DFT results

HSE06 predicts that the (100) face of PdLaGeN (P4/nmm, #129) (thickness t = 5.9 Å) has an electronic density of states near the Fermi level (within about 0.2 eV) of 0.354 states/eV per atom.
SOGGA gives Mn on the Sc site in rock-salt scandium monosulfide (substitution level 1/16) a ΔE_sub of 2.95 eV.
HSE06 predicts that Al6P3AsSb2 (Pm, #6) has a calculated largest energy gap near the Fermi level of 1.375 eV and a calculated energy gap between occupied and unoccupied states of 1.375 eV.
vdW-DF-C09 predicts that VS (Pnma) (remark: doubtful: it includes the strain energy of another functional's geometry) has a formation energy from the elements of -1.27 eV/atom. In the lab, VS (B8, P63/mmc) shows a formation enthalpy of -188 kJ/mol (298 K).
PET-MAD-S 1.6 (machine-learned potential) gives a neutral H interstitial in TaNb2Mo5 (I4/mmm) (32-atom cell, from the pure elements) an E_form of -0.18 eV.
mTASK gives the (001) face of Ag2BaGeS4 (I222, #23) (thickness t = 11.9 Å) a calculated energy band gap of 2.51 eV. When bulk Ag2BaGeS4 (I-42m) is measured, the band gap is 2.02 eV (powder, UV-Vis-NIR diffuse reflectance).
HISS gives the (100) face of ordered ZnSe0.2Te0.8 (I-4m2, #119) (thickness t = 8.5 Å) (remark: doubtful: it includes the strain energy of another functional's geometry) an E_surf of 0.32 J/m^2.
PBEsol predicts that K2HOCl (P21/m, #11) has an average electron effective mass of 0.45 m_e.
mBEEF gives Pd3K3Rb3SiC5 (P3, #143) (large pair separation) a calculated largest energy gap near the Fermi level of 1.182 eV and a calculated energy gap between occupied and unoccupied states of 1.182 eV.
PET-OMat-S (machine-learned potential) predicts that CuMn4Ti5 (P4/mmm, #123) has a C44 of 35.22 GPa, a polycrystalline Poisson's ratio ν (Hill average) of 0.361, a v_L (polycrystal) of 5.697 km/s, a v_t (polycrystal) of 2.659 km/s and a Θ_D (elastic) of 373.9 K.
PBEsol+DMFT gives Bi substituting for Sn in Cu2CoSnSe4 (I-42m) (1 in 4) a largest persistent d-electron local moment in the paramagnet of 2.828 μ_B and a maximum short-time (τ = 0) d-shell moment of 2.880 μ_B.
r²SCAN predicts that Cr substituting for V in V4PS8 (F-43m) (1 in 8) (remark: doubtful: it includes the strain energy of another functional's geometry) has a ΔE_sub of 0.75 eV.